[r2SCAN] NiGa₂ [Fm3̄m, #225]: mass per unit volume = 7.39 g/cm3, cohesive energy = 3.76 eV atom⁻¹, density of states at the Fermi level = 0.391 per eV per atom
[the study of a defect in HSE06 (with r2SCAN+rVV10's lattice and size correction)] Ag₂CdSiSe₃S [Cm, #8], Cu-for-Cd substitution: defect acceptor charge transition level (CTL) relative to E_V from the HSE06 hybrid functional = 0.38 eV, HSE06 energy separation between the deepest defect level and the nearest band edge = 0.38 eV
[r2SCAN] Nd2CuO4-type La₂PdO₄: cell volume per atom = 14.9 Å3/atom [experiment: volume 14.82 Å³/atom (diffraction)]
[r2SCAN] PrThCo₄ [Pmmm, #47] (remark: 4f levels left out): theoretical energy gap = 0.00 eV
[HSE06] Tl2Cu2Hf3Se8 [C2/m]: theoretical energy gap = 1.29 eV
[r2SCAN] MgMn₂O₄ [I4₁/amd, #141], (0 0 1) face: IP = 4.85 eV
[r2SCAN+rVV10] K₃Mg₂F₇ [I4/mmm, #139]: cell volume per atom = 13.6 Å3/atom
[r2SCAN] Tm₂C₂Te [C2/c, #15]: mass per unit volume = 8.49 g/cm3, energy relative to competing phases = 2 meV atom⁻¹, density of states at the Fermi level = 0.19 per eV per atom
[r2SCAN+rVV10] Ba₄Sr₃Zn [P4/mmm, #123]: surface energy of the most stable facet and termination = 0.33 J/m²
[RPBE] PdAg₂Se [Cmcm, #63], (1 1 0) face: E_ads of CO (RPBE) = -0.11 eV, E_ads of COOH (RPBE) = 0.50 eV, E_ads(CO) − E_ads(COOH) (RPBE) = -0.61 eV
[an optimally tuned hybrid with spin-orbit coupling] Y₂Zr₂O₇ [Fd3̄m, #227]: theoretical energy gap = 5.11 eV
[r2SCAN+rVV10 (on a learned potential's structures, which DFT didn't relax again where its forces were small, with any size correction from that potential's own relaxations)] TlSn₂Br₅ [I4/mcm, #140] (remark: here with no correction for the supercell's size): migration energy for vacancy-mediated Br diffusion along the most favorable pathway = 0.425 eV
[r2SCAN+U] MnAs₂O₆ [P3̄1m, #162], (101̄2) face: IP = 6.33 eV
[r2SCAN] Ta₃AlC [Cmcm, #63]: formation energy = -0.52 eV atom⁻¹
[r2SCAN] MnNiAl₂ [P4/mmm, #123]: average energy of a set of vacancies = 1.03 eV
[r2SCAN, against HSE06's band edges] Ag₂HgGeSeS₃ [Cm, #8], Ni-for-Ag substitution: donor ionisation energy (E_C − E_D) = 0.24 eV, depth of the defect's deepest level from the nearer band edge = 0.24 eV, defect-related photoluminescence (PL) peak energy = 0.61 eV, classical energy barrier to non-radiative capture at the defect = 0.48 eV